First-principles data

With DFT-HSE06, we obtain for Nb2Cu (Fmmm) a density of states N(E) averaged over approximately E_F ± 0.2 eV of 0.590 states/eV per atom and an average electron speed at the Fermi level of 5.272 10⁵ m/s. With r2SCAN+SOC, we obtain for ScNb2Mn3 (P4/mmm) (at 2 GPa) (remark: doubtful: the cells may be in different spin or electronic states, so their differences needn't come from the stated change) a density of states N(E) averaged over approximately E_F ± 0.2 eV of 0.678 states/eV per atom, a maximum spin magnetic moment on a single atom of 2.685 Bohr magnetons and a max. abs. orbital moment on a single atom of 0.011 Bohr magnetons. Calculations on V3Ru (Pm-3n) with DFT-PBEsol (remark: doubtful: the average over energy may be far from the value at the Fermi level itself, and can even change the other way) yield a density of states N(E) averaged over approximately E_F ± 0.2 eV of 0.809 states/eV per atom. With OFR2, we obtain for ZrPb (Cmcm) a density of states N(E) averaged over approximately E_F ± 0.2 eV of 0.534 states/eV per atom. With LDA (VWN), we obtain for SnTe2 (I4/mmm) a density of states N(E) averaged over approximately E_F ± 0.2 eV of 0.614 states/eV per atom. With vdW-DF2, we obtain for Rh2ZnAl (P4/mmm) a density of states N(E) averaged over approximately E_F ± 0.2 eV of 0.319 states/eV per atom and an average electron speed at the Fermi level of 6.478 10⁵ m/s. With HISS+SOC, we obtain for AuSn2 (Pnnm) a density of states N(E) averaged over approximately E_F ± 0.2 eV of 0.239 states/eV per atom. With DFT (LDA), we obtain for GaP (P6_3/mmc) a density of states N(E) averaged over approximately E_F ± 0.2 eV of 0.367 states/eV per atom, an average electron speed at the Fermi level of 7.805 10⁵ m/s and an energy difference ΔE with respect to the zincblende phase of 357.2 meV per atom. With DFT-PBEsol, we obtain for Cu2NiPbO4 (P2/m) (in the Cu2NiSnO4 lattice) a density of states N(E) averaged over approximately E_F ± 0.2 eV of 0.191 states/eV per atom, a DOS spin polarization near E_F of 70.92 % and a maximum spin magnetic moment on a single atom of 1.425 Bohr magnetons. With DFT-PBEsol, we obtain for Mn2FeZn (P4/mmm) a density of states N(E) averaged over approximately E_F ± 0.2 eV of 0.896 states/eV per atom, an average electron speed at the Fermi level of 1.598 10⁵ m/s, a DOS spin polarization near E_F of 37.24 %, a G_VRH of 90.48 GPa, an aggregate Young's modulus Y (VRH) of 230.5 GPa and a c11 of 237.5 GPa. Calculations on ZnP2 (P6_3/mmc) (in the HgP2 lattice) with DFT-PBEsol yield a density of states N(E) averaged over approximately E_F ± 0.2 eV of 0.144 states/eV per atom. Calculations on YScPd2 (Fm-3m) with DFT (LDA) yield a density of states N(E) averaged over approximately E_F ± 0.2 eV of 0.664 states/eV per atom and an average electron speed at the Fermi level of 5.997 10⁵ m/s. With MS0, we obtain for TiPSe (Immm) a density of states N(E) averaged over approximately E_F ± 0.2 eV of 0.159 states/eV per atom. With DFT (LDA), we obtain for NbMnPt2 (I4/mmm) (remark: not the ground state) a density of states N(E) averaged over approximately E_F ± 0.2 eV of 0.685 states/eV per atom, an average electron speed at the Fermi level of 4.069 10⁵ m/s, a DOS spin polarization near E_F of -23.15 % and a maximum spin magnetic moment on a single atom of 2.809 Bohr magnetons. With r2SCAN-L, we obtain for Sc4PdNi2Cu (R-3m) a density of states N(E) averaged over approximately E_F ± 0.2 eV of 0.663 states/eV per atom. With optB86b-vdW, we obtain for Ag5Sn (P-62m) ((0001) biaxial strain, ε = -1%) a density of states N(E) averaged over approximately E_F ± 0.2 eV of 0.315 states/eV per atom. With DFT-r2SCAN, we obtain for PdNiGe (P4/nmm) ([001] axis strained uniaxially by +1%) a density of states N(E) averaged over approximately E_F ± 0.2 eV of 0.167 states/eV per atom, a free-carrier plasma energy averaged over all directions of 3.339 eV, an intraband plasma frequency ω_p (E ∥ ab) of 3.381 eV, a ħω_p,c of 3.253 eV, a product of resistivity and electron mean free path, averaged over directions of 28.28 10⁻¹⁶ Ω m² and a ρ_0λ within the basal plane of 26.64 10⁻¹⁶ Ω m². Calculations on InCu (P6_3/mmc) with BEEF-vdW yield a density of states N(E) averaged over approximately E_F ± 0.2 eV of 0.450 states/eV per atom and an average electron speed at the Fermi level of 10.48 10⁵ m/s. Calculations on Cu2GeTe3 (Imm2) ((010) biaxial strain, ε_∥ = +2%, ε_⊥ = 0) with r2SCAN-L yield a density of states N(E) averaged over approximately E_F ± 0.2 eV of 0.204 states/eV per atom. With DFT-HSE06, we obtain for BaRh2Sn (R-3m) ([0001] axis strained uniaxially by -1.5%) a density of states N(E) averaged over approximately E_F ± 0.2 eV of 0.385 states/eV per atom, an average electron speed at the Fermi level of 6.249 10⁵ m/s, an E(ε) − E(0) of 1.231 meV per atom and a uniaxial tensile stress (negative in compression) of -1.197 GPa. Calculations on Au3Cu5 (Cmmm) with HISS+SOC yield a density of states N(E) averaged over approximately E_F ± 0.2 eV of 0.224 states/eV per atom. With HSE12s+SOC, we obtain for TaWNb2C4 (Pmm2) (in the TaWMo2C4 lattice) a density of states N(E) averaged over approximately E_F ± 0.2 eV of 0.467 states/eV per atom. Calculations on Sn3CdO4 (Amm2) with DFT (LDA) yield a density of states N(E) averaged over approximately E_F ± 0.2 eV of 0.078 states/eV per atom. Calculations on LaAgTe (P4/nmm) with TASK yield a density of states N(E) averaged over approximately E_F ± 0.2 eV of 0.177 states/eV per atom. With DFT-PBEsol, we obtain for rhombohedral V2O3 ((11-20) biaxial strain, ε = -2%) a density of states N(E) averaged over approximately E_F ± 0.2 eV of 0.354 states/eV per atom, a DOS spin polarization near E_F of 36.32 %, a maximum spin magnetic moment on a single atom of 0.841 Bohr magnetons, an E(ε) − E(0) of 10.04 meV per atom and an avg. in-plane stress (+ = tension) of -8.370 GPa. Experimentally, unstrained V2O3 (R-3c) has an ordered moment of 1.2 μB (for V). Calculations on Nb2TeSe3 (P3m1) with rVV10 yield a density of states N(E) averaged over approximately E_F ± 0.2 eV of 1.004 states/eV per atom, a G_VRH of 24.31 GPa, an aggregate Young's modulus Y (VRH) of 61.51 GPa, a c11 of 122.6 GPa, a c12 of 42.73 GPa and a c13 of 14.64 GPa. Calculations on Lu2Ga (I4/mmm) with AM05 yield a density of states N(E) averaged over approximately E_F ± 0.2 eV of 0.716 states/eV per atom and an average electron speed at the Fermi level of 3.319 10⁵ m/s. With DFT-r2SCAN, we obtain for V5Au (Cmmm) a density of states N(E) averaged over approximately E_F ± 0.2 eV of 0.874 states/eV per atom, a free-carrier plasma energy averaged over all directions of 3.771 eV and a product of resistivity and electron mean free path, averaged over directions of 11.49 10⁻¹⁶ Ω m². Calculations on HfGeS (P4/nmm) with r2SCAN-L yield a density of states N(E) averaged over approximately E_F ± 0.2 eV of 0.165 states/eV per atom. Calculations on Mn2AlB2 MAB phase ([100] axis strained uniaxially by +1%) with DFT-PBEsol yield a density of states N(E) averaged over approximately E_F ± 0.2 eV of 0.538 states/eV per atom, a DOS spin polarization near E_F of 20.62 %, a maximum spin magnetic moment on a single atom of 0.355 Bohr magnetons, an E(ε) − E(0) of 1.005 meV per atom and a uniaxial tensile stress (negative in compression) of 3.725 GPa. In the lab, unstrained Mn2AlB2 (Cmmm) shows an ordered moment of 0.71 μB (for Mn, 1.6 K, neutron powder diffraction). Calculations on Ru3CuAl2 (P4/mmm) with DFT-PBEsol yield a density of states N(E) averaged over approximately E_F ± 0.2 eV of 1.121 states/eV per atom, a G_VRH of 107.3 GPa, an aggregate Young's modulus Y (VRH) of 278.0 GPa, a c11 of 312.7 GPa, a c12 of 181.1 GPa and a c13 of 187.0 GPa. Calculations on Ti6N (P-31m) (+1.5% biaxial strain in the (0001) plane, other dimensions held) with WC yield a density of states N(E) averaged over approximately E_F ± 0.2 eV of 0.937 states/eV per atom.